Calculated properties

GGA-PBEsol gives C1 Ta2 Zr1 [Cmmm] (remark: without LO-TO splitting) a highest phonon wavenumber at q = 0 (without LO–TO splitting) of 749 cm^-1. HSE gives Sr3V2O6 [I4/mmm] (remark: doubtful) a theoretical VBM–CBM gap of 0.79 eV. rVV10 gives F2 O1 Te1 [Pca2_1] a cell length a of 5.722 Å, a b-axis length of 7.761 Å, a unit-cell parameter c of 5.828 Å, a calculated density of 4.660 g cm⁻³ and a mean nearest-neighbor separation of 1.928 Å. LDA (VWN) gives Cu1 Hf1 Zr4 [P4/mmm] (with the lattice vectors of HfZr4Ag) a theoretical VBM–CBM gap of 0.00 eV. HSE predicts that Al2 Cu1 Ni4 Zn1 [Cmmm] (remark: without LO-TO splitting) has a highest phonon wavenumber at q = 0 (without LO–TO splitting) of 344 cm^-1. HSE predicts that Cr3Si-type Ti3Pt (at a pressure of 3 GPa) has a lowest zone-center optical phonon frequency (negative if imaginary) of 121.8 cm^-1. r2SCAN+D3(BJ) gives La4CuIn3 [Pmm2] (+1% uniaxial strain along [010]) a near-Fermi-level density of states (DOS, window half-width ≈ 0.2 eV) of 0.797 states/eV per atom, a ΔE vs. the undeformed cell of 0.357 meV per atom and an axial stress under uniaxial loading (tensile positive) of 0.387 GPa. LDA gives Cs1 Ir1 O6 Rb2 [Fm-3m] a theoretical VBM–CBM gap of 0.42 eV. When unstrained SrAl2O4 (P21) is measured, the band gap is 6.5 eV. r²SCAN predicts that strontium aluminate (SrAl2O4) [Pnma] (with the lattice vectors of CaAl2O4) has a theoretical minimum direct band gap of 5.259 eV. SevenNet-0 (machine-learned potential) predicts that Ba1 Cl6 Ir1 [R-3m] has a C11 of 11.81 GPa, a C12 of 13.67 GPa, a C13 of 19.38 GPa, a C33 of 65.95 GPa and a C44 of 12.17 GPa. GGA-PBEsol gives MgAl3 [I4/mmm] (on the lattice of VAl3) a lowest zone-center optical phonon frequency (negative if imaginary) of 233.4 cm^-1. GGA-PBEsol gives LaAlSe2 [P21/m] a hole conductivity effective mass (directional harmonic mean) of 0.359 m_0, a Hill shear modulus of 39.83 GPa, an isotropic Young's modulus in the Voigt–Reuss–Hill (VRH) scheme of 98.78 GPa, a Voigt-Reuss-Hill Poisson ratio ν_VRH of 0.240 and a longitudinal acoustic velocity (polycrystalline average) of 4.504 km s⁻¹.